Computed values

TaTiSr2O6 in P4/mmm, tetragonal, uniaxial strain ε = -1.5% along [100] / PBE+rVV10L / density of states within about 0.2 eV of the Fermi level 0.218 states/eV per atom
Mo4SSe3Te4 in P3m1 / PET-OMat-S+D3(BJ) (machine-learned potential) / elastic constant C44 18.39 GPa
B2 IrLu in Pm-3m, cubic / PET-OMat-S (machine-learned potential) / volume 18.9 Å³ per atom; vs lab value: volume = 18.50 Å³/atom (diffraction)
Ta8CN7 in Pm, monoclinic, +3% [100] uniaxial strain, lateral dimensions fixed / r2SCAN / mean distance to the nearest neighbour 2.070 Å / shortest distance from N to its first shell of neighbours 2.031 Å / longest distance from N to its first shell of neighbours 2.164 Å
Al2Cu5Ni in R-3m, rhombohedral, -2% equibiaxial strain in (11-20) / EAM (force field) / volume 12.8 Å³ per atom
Cu2ZnGeTe4 in I-42m, -0.5% biaxial strain in the (001) plane / PBEsol / energy relative to the unstrained cell 0.318 meV/atom / mean in-plane stress, positive in tension -0.342 GPa
Mn2PtPdNi4 in Pmmm / LDA / magnetic moment 1.10 μB per atom
Mg2GeZnS4 in P4mm, +4.5% shear strain between [100] and [001] / PBEsol / density of states within about 0.2 eV of the Fermi level 0.051 states/eV per atom / energy relative to the unstrained cell 4.742 meV/atom / shear stress 1.937 GPa
half-Heusler MnIrSb in F-43m, cubic, (111) in-plane biaxial strain of +2.25%, no out-of-plane cell relaxation / PBE / magnetic moment 1.12 μB per atom; vs lab value: unstrained MnIrSb (C1_b half-Heusler, F-43m): saturation moment per atom = 1.27 μB
Ge2SiN4 in Pm, -1% uniaxial strain along [010] / HSE06@PBE / theoretical band gap 4.75 eV
TiReS4 in P-3m1 / PBE+D3(BJ) / formation energy -0.83 eV per atom
WNbSe4, 2D sheet / PBE / work function 5.32 eV
MoTaSe4, 2D sheet, +2% in-plane uniaxial strain perpendicular to the shortest lattice vector, other dimensions fixed / PET-OMat-S (machine-learned potential) / energy relative to the unstrained cell 2.978 meV/atom / uniaxial stress, positive in tension 1.441 N/m
Fe2Co in Fmmm, orthorhombic / AM05 / density of states within about 0.2 eV of the Fermi level 0.792 states/eV per atom / mean Fermi velocity 3.491 10⁵ m/s / spin polarisation near the Fermi level -31.21 % / largest spin moment on one atom 2.480 μB
NaLiTaNbO6 in R3, +1% biaxial strain in the (10-10) plane / PBE / energy relative to the unstrained cell 1.312 meV/atom / mean in-plane stress, positive in tension 2.071 GPa
orthorhombic dicobalt phosphide, uniaxial strain ε = -1.5% along [001] / PBEsol / longest distance from P to its first shell of neighbours 2.499 Å / mean transverse strain 0.605 %
Si5C3 in P-43m, +1.5% biaxial strain in the (001) plane / non-SCC DFTB (tight binding) (remark: without LO-TO splitting) / highest zone-center phonon 730 cm⁻¹
NbTa in P4/nmm, tetragonal, P4/nmm chemical order, 50% hetero-pairs / PBE / density of states within about 0.4 eV of the Fermi level 1.350 states/eV per atom / energy relative to the P4/nmm order with 25% unlike pairs -3.374 meV/atom
GaSc2N3 in Immm, orthorhombic, 20 GPa / PET-OMat-S+D3(BJ) (machine-learned potential) / volume 9.9 Å³ per atom
Cr2ReO6 in P42/mnm, tetragonal / PBE+U / volume 10.8 Å³ per atom; vs lab value: volume = 10.22 Å³/atom (diffraction)
Pb2NaO6I in Fm-3m, cubic / PBE / lattice constant a 8.275 Å / density 7.741 g/cm³ / mean distance to the nearest neighbour 2.138 Å
CoRuSi2 in P21, monoclinic / PBEsol / formation energy -0.67 eV per atom
CsSr2AsCl2 in P-6m2, +0.75% shear strain between [0001] and [1-100] / MACE-MPA-0 (machine-learned potential) (remark: without LO-TO splitting) / highest zone-center phonon 181 cm⁻¹
Ti3HfO8 in P2, monoclinic, +2.25% equibiaxial strain in (001) / PBE+U / theoretical smallest direct gap 2.972 eV